DFT results

formula; symmetry; system; experiment; functional; remark; WF [eV]
palladium diselenide(111) surface; Pa-3; d_slab = 10.9 Å; PdSe2 (puckered pentagonal layered, Pbca): work function 4.88 eV (film, 20 layers, Kelvin probe force microscopy); r2SCAN; -; 5.62
MoPt2-type VNi2(001) surface; -; d_slab = 15.0 Å; -; r2SCAN; -; 4.94
ZrGeSb(101) surface; P4/nmm; d_slab = 6.9 Å; -; PBEsol; -; 4.61
CuInAl; -; (110)-oriented film, ≈9 Å thick, In → Mg substitution at the outermost In sites; -; LDA; -; 3.99
Ti2CSi(100) surface; P21/m; d_slab = 4.7 Å; -; AM05; -; 4.19
NiCo2Ge2; P3m1; (11-20) surface, 3.8 Å film; -; LDA; -; 4.95
AuAl(001) surface; Pnma; d_slab = 12.5 Å; -; WC; -; 4.20
Hf2P2S(11-20) surface; P-3m1; d_slab = 7.5 Å; -; HSE06; doubtful: the step to a band edge, which was taken from another method's bands, may not hold here; 4.26
AlB2-type scandium diboride(11-20) surface; -; d_slab = 7.8 Å; work function 5 eV (single crystal, (11-20) face, synchrotron X-ray photoemission); LDA; -; 3.93
TiTaNbMo3(010) surface; Cmm2; d_slab = 4.5 Å; -; LDA; -; 4.78
Na3As-type trisodium antimonide(10-10) surface; -; d_slab = 9.2 Å; -; PBEsol; -; 3.14
NaTl-type LiZn(111) surface; Fd-3m; d_slab = 7.1 Å; -; r2SCAN; -; 2.89
rubidium iron molybdate(10-10) surface; P-3m1; d_slab = 4.9 Å; -; PBEsol+U; doubtful; 4.98
WMoGe2Si2(010) surface; Amm2; d_slab = 9.3 Å; -; PBE; -; 4.32
MoReS4; Pmmn; sheet, 2 layers; -; PBE+D3(BJ); -; 4.39
fcc palladium(111) surface; -; d_slab = 20.1 Å; work function 5.67 eV ((111) face, from a review of measurements); optB86b-vdW; -; 5.51